With BEEF-vdW, we obtain for Al₂GaPO₇ in Cm (remark: doubtful) a directionally averaged hole effective mass (harmonic mean) of 3.819 m₀.
Calculations on Pt₂InF₈ in C2/m (+1% isotropic strain within the (010) plane) with DFT-r2SCAN yield a maximum distance from Pt to its first-shell neighbors of 2.029 angstrom.
Calculations on In₃AlPAs₃ in R3m (+1.5% uniaxial deformation along [1-100]) with DFT-HSE06 yield a minimum optical phonon frequency ω_min at the Γ point (imaginary modes negative) of 39.84 1/cm.
Calculations on BaMgTe2 in Pnma with TASK yield a calculated band gap Eg of 3.01 eV.
With PET-MAD-S 1.6 (machine-learned potential), we obtain for Cd₄ZnSeTe₄ in I-4m2 (-0.75% isotropic strain within the (001) plane) a minimum optical phonon frequency ω_min at the Γ point (imaginary modes negative) of 30.21 1/cm.
Calculations on LaRh₂Zn₃ in P6/mmm with DFT-r2SCAN (remark: without LO-TO splitting) yield an ω_max(Γ) of 240 1/cm.
Calculations on NbMo₄Pt₂Al in P-4m2 with DFT-r2SCAN yield a calculated band gap Eg of 0.00 eV.
Calculations on SnTaNbS₅O in Cm with SevenNet-0 (machine-learned potential) yield a cell volume per atom of 23.1 A^3/atom.
With DFT-r2SCAN, we obtain for Mo2PtNi in Pmm2 a DOS near EF (about ±0.2 eV) of 0.759 states/eV per atom and a ⟨vF⟩ of 3.543 10⁵ m/s.
With DFT-HSE06, we obtain for SnGeSi₂O₈ in P2/m a calculated minimum direct band gap of 4.533 eV.
With DFT-HSE06, we obtain for B₃As₂Sb in I-4m2 (+2% biaxial strain parallel to (001), zero out-of-plane strain) a calculated band gap Eg of 1.38 eV.
Calculations on Ca₂ZnO₃ in Pnma with DFT (LDA) (remark: doubtful) yield a directionally averaged hole effective mass (harmonic mean) of 1.262 m₀.
Calculations on MgLaPd2Ga in I-4m2 with MS2 yield a cell volume per atom of 20.1 A^3/atom.
Calculations on ZnHgIn2F10 in P-1 with DFT-r2SCAN yield an E_form of -2.44 eV atom⁻¹.
With SG4, we obtain for α-TiPt a minimum optical phonon frequency ω_min at the Γ point (imaginary modes negative) of 73.44 1/cm.
Calculations on La₄SnSe₃ in I4/mmm (+0.8% uniaxial deformation along [100]) with MACE-MPA-0 (machine-learned potential) yield a minimum optical phonon frequency ω_min at the Γ point (imaginary modes negative) of 61.56 1/cm.
With DFT-PBEsol, we obtain for NaS in P-1 (at the lattice parameters of NaSe) (remark: without LO-TO splitting) an ω_max(Γ) of 427 1/cm. When unstrained NaS (P63/mmc) is measured, the highest zone-centre phonon is 450 cm⁻¹ (powder, Raman).
Calculations on Ba2CrVSO5 in I4mm (on the lattice of Ba2CrNbSO5) with AM05 yield a magnetization M of 0.30 μB per atom.
With r²SCAN+rVV10, we obtain for CdZn₃S₃Se in R3m a calculated band gap Eg of 1.84 eV.
Calculations on TiS3 in P21/m with r²SCAN+SOC yield a calculated band gap Eg of 0.49 eV. In the lab, TiS3 (P21/m) shows a band gap of 1.3 eV.
Calculations on CaHfV₂O₈ in I-4m2 with PET-MAD-S 1.6 (machine-learned potential) (remark: without LO-TO splitting) yield an ω_max(Γ) of 920 1/cm.
Calculations on ScGaO3 in Pcca with DFT-PBEsol yield a directionally averaged hole effective mass (harmonic mean) of 0.830 m₀, a Hill shear modulus of 59.85 GPa, an E_Hill of 154.5 GPa, a Poisson's ratio (Hill) of 0.291 and an aggregate compressional wave velocity VP of 6.577 km/s.
Calculations on LaY2Ga in Pmm2 with DFT-HSE06 yield a calculated band gap Eg of 0.00 eV.
Calculations on LaTiPt2Ge2 in P-3m1 with PBEsol+DMFT yield a largest long-lived d-shell local moment in the paramagnetic state of 0.279 Bohr magnetons, a maximum instantaneous local moment of a d shell of 1.599 Bohr magnetons and a quasiparticle mass enhancement factor m*/mb of 1.152.
Calculations on ordered Hg₀.₈Zn₀.₂S in I-4m2 with optPBE-vdW yield a calculated band gap Eg of 0.00 eV.
With DFT (LDA), we obtain for Ca₂SiSe₂S₂ in Cc a cell volume per atom of 22.9 A^3/atom.
Calculations on V2BC in Amm2 (on the lattice of Ti2BC) with DFT-r2SCAN (remark: without LO-TO splitting) yield an ω_max(Γ) of 611 1/cm.
With rev-vdW-DF2, we obtain for ZrMo in P4/nmm a cell volume per atom of 18.7 A^3/atom.
With DFT-r2SCAN, we obtain for YVO4 in P4/nbm an energy per atom referenced to the I41/amd structure of 76.99 meV per atom.
Calculations on AgBO2 in C2/m with HSE12s yield a cell volume per atom of 12.6 A^3/atom.
Calculations on AgSn2Sb in R-3m with DFT-r2SCAN yield a cell volume per atom of 26.2 A^3/atom.
Calculations on ZrCo₅ in F-43m with PBEsol+SOC yield a magnetization M of 1.10 μB per atom.